Computed values

- IrGe (space group P4/nmm): MACE-MPA-0 (machine-learned potential) formation energy -0.11 eV/atom; vs measured: IrGe (Pnma): formation enthalpy -66.2 kJ/mol (by direct synthesis calorimetry)
- γ′-Ni3Al (space group Pm-3m), +2.4% biaxial strain in the (110) plane: SOGGA lowest optical phonon at the zone centre (negative if imaginary) 201.1 cm⁻¹
- Ta3Ni (space group P4/mmm): DFT (PBEsol) density of states within about 0.2 eV of the Fermi level 1.004 states/eV per atom, mean Fermi velocity 3.756 10⁵ m/s, shear modulus (Hill average) 56.68 GPa, Young's modulus (Hill average) 156.2 GPa, elastic constant C11 272.3 GPa, elastic constant C12 219.5 GPa
- In2Ga2NAs3 (space group P3m1): DFT (PBEsol) formation energy 0.05 eV/atom